Simulation summary

crystal & space group & system & method & remark & result & measured \\
\hline
zincblende cadmium(II) telluride(110) slab & - & 6.9 Å film & DFT-PBEsol & - & CBM depth below vacuum 3.74 eV & CdTe (F-43m): electron affinity = 4.28 eV (p-type) \\
MgZn$_{3}$O$_{4}$ & P3m1, No. 156 & In incorporated on the Zn sublattice (In$_{\mathrm{Zn}}$) (site 2 of 3), 1 in 12 & DFT-PBEsol & - & substitution energy 0.82 eV & - \\
Mn$_{3}$Ge(0001) slab & P6$_{3}$/mmc, No. 194 & 6.3 Å film & DFT-PBE & - & surface energy σ 1.83 J/m2 & - \\
rocksalt magnesium monoxide(001) slab & - & 8.5 Å film & DFT (LDA) & doubtful: it includes the strain energy of another functional's geometry & surface energy σ 1.23 J/m2 & surface energy = 1.2 J/m² ((001) face, extrapolated to 0 K, cleavage or contact angle) \\
AlAs (aluminium arsenide) & Imm2, No. 44 & neutral As-on-Al antisite (As$_{\mathrm{Al}}$), under -1.6% of biaxial strain in the (110) plane, 32-atom cell, Al-rich & DFT-PBE & doubtful: it includes the strain energy of another functional's geometry & defect formation enthalpy ΔH$_{f}$ 3.31 eV & - \\
Sr4Zr2SnPbO12 & P4/m & - & SevenNet-0 (machine-learned potential) & doubtful: the cell and its end members may not have kept one structure & alloy formation enthalpy from the P4/mbm parent compounds Sr$_{2}$ZrSnO$_{6}$ and Sr$_{2}$ZrPbO$_{6}$ 5.857 meV per atom & - \\
WCrSi$_{4}$(100) slab & C2/m, No. 12 & 11.5 Å film & rev-vdW-DF2 & doubtful & D(E) averaged from about 0.2 eV below to about 0.2 eV above E$_{F}$ 0.543 states/eV per atom & - \\
Cd$_{3}$SSe$_{2}$(100) slab & I$\bar{4}$m2, No. 119 & 4.3 Å film & DFT-PBEsol & - & IP 5.78 eV & - \\
InGaSeTe & R3m & - & PET-MAD-S 1.6+D3(BJ) (machine-learned potential) & - & volume 29.7 A^3/atom & - \\
anticotunnite sodium monosulfide(010) slab & - & 8.6 Å film & DFT (LDA) & - & calculated minimum direct band gap 1.704 eV & - \\
LiYHfZr & P3m1, No. 156 & neutral interstitial Li (Li$_{\mathrm{i}}$), 36-atom cell, from the pure elements & DFT-PBE & doubtful: it includes the strain energy of another functional's geometry & defect formation enthalpy ΔH$_{f}$ -0.31 eV & - \\
Rb$_{3}$Bi & P6$_{3}$/mmc, No. 194 & - & DFT-PBE & - & E$_{form}$ -0.35 eV atom⁻¹ & - \\
beta-InSe & P63/mmc & - & PBE+D3(BJ) & - & calculated band gap E$_{g}$ 0.40 eV & band gap = 1.28 eV \\
MgSnS$_{2}$(110) slab & P4/mmm, No. 123 & 5.6 Å film & DFT-PBE & - & surface energy σ 0.14 J/m2 & - \\
CsCrS$_{2}$(11$\bar{2}$0) slab & R$\bar{3}$m, No. 166 & 7.3 Å film & DFT-PBE & - & CBM depth below vacuum 2.52 eV & - \\
W$_{2}$MoSi$_{6}$(100) slab & C2/m, No. 12 & 15.6 Å film & DFT (r2SCAN) & - & surface energy σ 2.61 J/m2 & - \\